Computed values

Hf₄WN₄ [No. 87] (+3.6% biaxial (100) strain at constant perpendicular cell length) was studied in DFT-r2SCAN (remark: doubtful), where its E_strain equals 56.01 meV per atom. CrRh [Pm-3m] was studied in SCAN (remark: doubtful: it includes the strain energy of another functional's geometry), where its heat of formation equals -0.02 eV atom⁻¹. ZrMnCoSn [F-43m] was studied in DFT-r2SCAN, where its theoretical minimum direct band gap equals 0.419 eV. C₈H₆Te₂ [No. 14] (pressurized to 1 GPa) was studied in PBE0-1/3, where its theoretical E_gap equals 3.75 eV. Within DFT-r2SCAN, post-perovskite magnesium metagermanate [No. 63] (ε_biax = +1% in the (100) plane) is found to have a strong-absorption edge at α = 10 × 10⁴ cm⁻¹ of 5.111 eV, a R at 589 nm of 10.06 %, a n at 589 nm of 1.929, an optical extinction coefficient at a wavelength of 589 nm of 0.000, a n at 193 nm of 2.207 and an optical extinction coefficient at a wavelength of 193 nm of 0.297. Experiment gives unstrained MgGeO3 (phase not stated) a refractive index of 1.759 (at 589 nm, greatest principal value). In₅BiSe₄ [No. 71] was studied in PET-OMat-S (machine-learned potential), where its heat of formation equals -0.34 eV atom⁻¹. Within PET-MAD-S 1.6 (machine-learned potential), WSi [No. 198] ([111] axis strained uniaxially by +3%) is found to have an atomic volume of 14.4 Å³ per atom. A sheet of SnGeTe4 was studied in DFT-r2SCAN, where its theoretical E_gap equals 0.00 eV. Fe₂Pt [No. 12] (pressurized to 9 GPa) was studied in DFT-PBEsol, where its magnetic moment per atom equals 1.85 μB per atom. TlAgMnSnCl₆ [No. 146] (keeping the TlAgMnSnBr₆ lattice) was studied in DFT-HSE06 (remark: doubtful: the result may have an error that comes from the set-up or the analysis), where its strong-absorption edge at α = 10 × 10⁴ cm⁻¹ equals 4.353 eV. Within SevenNet-0+D3(BJ) (machine-learned potential), InAl6Sb7 [R3] is found to have an elastic stiffness constant C44 of 14.89 GPa, a Poisson's ratio νH in the Hill approximation of 0.361, a HV (empirical estimate) of 2.452 GPa, a longitudinal sound velocity vl (polycrystalline) of 4.090 km/s, an aggregate shear-wave velocity VS of 1.906 km/s and a θD from the mean sound velocity of 205.7 K. Within DFT-r2SCAN, SnInO₄ [No. 119] (-3.6% biaxial (110) strain at constant perpendicular cell length) is found to have an avg. NN distance rNN of 2.028 Å, a min. In–1NN distance of 2.056 Å and a distance from indium to the furthest atom in its first coordination sphere of 2.207 Å. Within DFT-PBEsol, Sr2FeMoO6 [I4/m] is found to have a magnetic moment per atom of 0.40 μB per atom. As measured, it has a saturation moment per atom of 0.36 μB (double perovskite). Within LAK, La₄Sn₂O [No. 139] (remark: doubtful: the average over energy may be far from the value at the Fermi level itself, and can even change the other way) is found to have an electronic density of states near the Fermi level (within about 0.2 eV) of 1.134 states/eV per atom. Within DFT-PBEsol, CoCu₁₅ [No. 187] is found to have a minimum optical phonon frequency ω_min at the Γ point (imaginary modes negative) of 80.36 1/cm. Within r2SCAN+D3(BJ)-ATM, TiZnAl [No. 194] is found to have a heat of formation of -0.36 eV atom⁻¹. Within DFT-r2SCAN, SrTiN₂O₈ [No. 15] (ε_biax = -3.6% in the (100) plane) is found to have a length of lattice vector a of 16.55 Å, a unit cell dimension b of 4.652 Å, a unit cell dimension c of 7.492 Å, a volumetric mass density of 3.655 g/cm^3, an avg. NN distance rNN of 1.495 Å and a min. Sr–1NN distance of 2.499 Å. Within DFT-r2SCAN, La₄PdO₇ [No. 12] ([001] axis strained uniaxially by +1%) is found to have an E_strain of 0.478 meV per atom and a stress along the uniaxial loading direction (positive for tension) of 1.163 GPa. delafossite copper scandium oxide [No. 166] was studied in GW (G0W0 from PBE), where its theoretical E_gap equals 3.46 eV. In experiments on it, the optical gap is 3.88 eV (3-layer polytype, powder, UV-vis absorption spectra). Y₂FeAu [No. 123] (ε_biax = +0.75% in the (001) plane) was studied in LDA+SOC, where its electronic density of states near the Fermi level (within about 0.2 eV) equals 0.745 states/eV per atom and its largest absolute orbital contribution to an atom's magnetic moment equals 0.007 Bohr magnetons. MgAl2Se4 [I-4] was studied in DFT-HSE06, where its theoretical E_gap equals 3.73 eV. Within DFT-PBEsol, MnSnCl₆ [No. 149] (remark: not the ground state) is found to have a volumetric mass density of 3.517 g/cm^3, an avg. NN distance rNN of 2.474 Å, a length of lattice vector a of 6.099 Å, a unit cell dimension c of 5.663 Å and a mean distance between the manganese site and the 6 closest atoms of 2.492 Å. Within DFT-r2SCAN, Be₃Zn₃S₄Te₂ [No. 156] (ε_biax = -1.5% in the (0001) plane) is found to have an atomic volume of 19.3 Å³ per atom. Within rSCAN, Sr₃TiFe₂O₉ [No. 123] ([110] axis strained uniaxially by +1.6%) is found to have a R at 589 nm of 36.07 %, a n at 589 nm of 2.746, an optical extinction coefficient at a wavelength of 589 nm of 1.774, a n at 193 nm of 1.341 and an optical extinction coefficient at a wavelength of 193 nm of 0.761.